tetragonal PbTiO₃ (P4mm) (+2.4% equibiaxial strain in (001)) was studied in optB88-vdW, where its cell volume per atom equals 13.0 Å3/atom. When unstrained PbTiO3 (P4mm) is measured, the volume is 12.63 Å³/atom (diffraction).
delafossite ScCuO₂ (R-3m) was studied in PET-OMAD-S (machine-learned potential) (remark: without LO-TO splitting), where its top zone-centre optical mode equals 687 1/cm.
AlB₃N₄ (P-43m) (shear strain of +3.38% between the [110] and [001] directions) was studied in GGA-PBEsol, where its vL (polycrystal) equals 13.61 km s⁻¹, its isotropic aggregate VS equals 8.397 km s⁻¹ and its ΘD (elastic) equals 1445 K.
Ba₂N (R-3m) (+1% equibiaxial strain in (0001)) was studied in LDA, where its DOS within ~0.2 eV of EF equals 0.675 states/eV per atom and its average band velocity magnitude at EF equals 2.755 10⁵ m/s.
Within GGA-PBEsol, B2PSb (R3m) (+1.5% uniaxial strain along [0001]) is found to have a theoretical min. direct gap of 1.560 eV.
alpha-GeTe (R3m) (+2% biaxial strain in the (0001) plane, other dimensions held) was studied in PW91, where its electron effective mass m* equals 0.31 m0.
Within GGA-PBE, YScCu₂ (Fm-3m) is found to have an E_f of -0.25 eV/atom.
Within GGA-PBEsol, 3C-SiC (-3.6% equibiaxial strain in (001)) is found to have an electron effective mass m* of 0.29 m0. Experiment gives unstrained SiC (zincblende, F-43m) an electron mass of 0.31 m_e.